Computed values

1. NiZnSb [F-43m]: DFT (PBEsol) minimum optical phonon frequency ω_min at the Γ point (imaginary modes negative) 145.7 cm⁻¹
2. Ge2Si4C [Cm, no. 8]: PET-OMAD-S (machine-learned potential) E_form 0.17 eV atom⁻¹
3. In2B4NSb5 [P3m1, no. 156]: PET-OMAD-S (machine-learned potential) E_form 0.49 eV atom⁻¹
4. cinnabar-type CdTe: DFT-LDA average volume per atom 28.0 A^3/atom [experiment: CdTe (F-43m): volume 34.01 Å³/atom (diffraction)]
5. TiCo2Bi [Fm-3m]: DFT (PBEsol) DOS near EF (about ±0.2 eV) 1.317 states/eV per atom, average band velocity magnitude at EF 1.608 10⁵ m/s
6. GaInPSb [R3m, no. 160]: PW91 (remark: without LO-TO splitting) maximum zone-center phonon frequency (no LO-TO splitting) 319 cm⁻¹
7. WC-type CrC: LDA (VWN) DOS near EF (about ±0.2 eV) 0.315 states/eV per atom, average band velocity magnitude at EF 3.826 10⁵ m/s
8. wurtzite BN: DFT (PBE) mean high-frequency relative permittivity 4.601 [experiment: BN (cubic, F-43m): electronic permittivity 4.5 (300 K)]
9. RuW [P4/mmm, no. 123]: PET-MAD-S 1.6 (machine-learned potential) average volume per atom 14.8 A^3/atom
10. GaPtMn [P63/mmc, no. 194], biaxially strained by -1.6% in the (0001) plane: SevenNet-0 (machine-learned potential) average volume per atom 14.9 A^3/atom [experiment: unstrained GaPtMn (P63/mmc): volume 15.08 Å³/atom (diffraction)]
11. Al4GaInN6 [Cm, no. 8], biaxially strained by -0.8% in the (100) plane: DFT (PBEsol) (remark: doubtful) hole effective mass mh* harmonically averaged over directions 0.890 m_0
12. Hf3RuN4 [R-3m]: revTPSS (remark: doubtful: it includes the strain energy of another functional's geometry) E_form -1.31 eV atom⁻¹
13. SnGeSi2O8 [P1, no. 1]: DFT-LDA average volume per atom 13.7 A^3/atom
14. TiSnO4 [I41md, no. 109]: MACE-MPA-0 (machine-learned potential) E_form -2.46 eV atom⁻¹
15. Al9Ru2 [P21/c, no. 14]: DFT (PBE) mass density 4.071 g/cm^3, average distance from each atom to its closest neighbor 2.523 Å, a 6.339 Å, lattice constant b 6.518 Å, lattice parameter c 8.831 Å, conventional unit cell angle β 95.82 °
16. NbTaZrHfS8 [P2/m, no. 10]: PBE+D3(BJ) average volume per atom 19.8 A^3/atom